| compound | space group | case | experimental value | theory | cell volume per atom [Å3/atom] |
|---|---|---|---|---|---|
| Sc₂In₂Al₃N₇ | Cm | -0.8% [010] uniaxial strain | - | CHGNet 0.3.0+D3(BJ) (machine-learned potential) | 10.5 |
| K₂Se₅ | C2/m | - | - | r2SCAN+D3(BJ) | 27.9 |
| C₄H₈N₂O₂Se | P1̄ | - | - | rVV10 | 9.6 |
| PbWO₄ | I4₁/amd | - | PbWO4 (I41/a): volume 14.99 Å³/atom (290 K, diffraction) | DFT (PBEsol) | 17.2 |
| BaEuCu₂Se₂F₂ | P4mm | -2% (001) biaxial strain | - | DFT (PBEsol) | 17.9 |
| SbSO | I4/mmm | - | - | MS0 | 17.5 |
| Bi₂Si₂O₇ | C2/m | +0.5% (001) biaxial strain | - | r2SCAN meta-GGA | 14.0 |
| bcc Li | - | - | volume 21.61 Å³/atom (293 K, diffraction) | WC | 20.7 |
| Hf₈NiCo₃ | P4/mmm | - | - | DFT (PBEsol) | 17.0 |
| ordered W₀.₅Mo₀.₅O₃ | P4/mmm | under an applied pressure of 5 GPa | - | DFT (PBEsol) | 13.4 |
| ordered Hf₀.₅Zr₀.₅Ga | C2 | - | - | SevenNet-0 (machine-learned potential) | 19.2 |
| C18H8N4O2 | C2/m | at 1.5 GPa | C18H8N4O2 (C2/m) at ambient pressure: volume 10.04 Å³/atom (296 K, diffraction) | r2SCAN+D3(BJ) | 8.9 |
| SrBi₂SnO₆ | R3 | -1.6% (101̄0) biaxial strain | - | r2SCAN meta-GGA | 16.1 |
| CsPbBr₃ | R3̄c | - | CsPbBr3 (Pnma): volume 39.66 Å³/atom (293 K, diffraction) | r2SCAN meta-GGA | 41.0 |
| TiPt₈ | I4/mmm | -2% [110] uniaxial strain | unstrained TiPt8 (I4/mmm): volume 14.96 Å³/atom (diffraction) | MEAM (force field) | 15.1 |
| Ru₄PtCu₃Al₈ | Amm2 | - | - | PET-OMat-S (machine-learned potential) | 13.6 |
| V₂Sn₃S₃Se₇ | P3m1 | - | - | r2SCAN+D3(BJ) | 23.0 |
| Y6N5F | C2/m | - | - | PET-MAD-S 1.6 (machine-learned potential) | 14.8 |
| vacancy-ordered double perovskite Cs₂ZrI₆ | - | - | - | PET-OMat-S (machine-learned potential) | 48.3 |
| Au4AgSn | C2/m | - | - | DFT (PBEsol) | 17.8 |
| SbAlO₃ | R3m | - | - | DFT (PBEsol) | 11.2 |
| MgLaNi₂Ga₂ | P3̄m1 | +2.4% (0001) biaxial strain | - | vdW-DF-C09 | 18.2 |
| Ca₂Pt₂Al | Immm | -1.5% [001] uniaxial strain | - | BLYP | 22.2 |
| TaWMo₂Co₁₂ | P6̄m2 | -1% (0001) biaxial strain | - | EAM (force field) | 12.0 |
| Ti₂Mo₂C₃ | R3̄m | - | - | DFT (PBEsol) | 11.2 |
| CdZn₅Se₄Te₂ | P31m | - | - | DFT (PBEsol) | 25.1 |
| FePt₄Mn₄ | I4/mmm | - | - | PET-OMat-S (machine-learned potential) | 12.9 |
| AuGe₄ | Ccce | +2.4% (010) biaxial strain | - | r2SCAN meta-GGA | 19.4 |
| TiNb₆In | Amm2 | under an applied pressure of 1.5 GPa | - | DFT (PBEsol) | 17.6 |
| ordered CdSn₀.₅Ge₀.₅P₁.₅As₀.₅ | Cm | - | - | MACE-MPA-0 (machine-learned potential) | 25.4 |
| EuPtGe₃ | I4mm | - | volume 20.05 Å³/atom (293 K, diffraction) | DFT (PBEsol) | 19.6 |
| NbRu5Al4 | P4/mmm | - | - | MS-B86bl | 13.9 |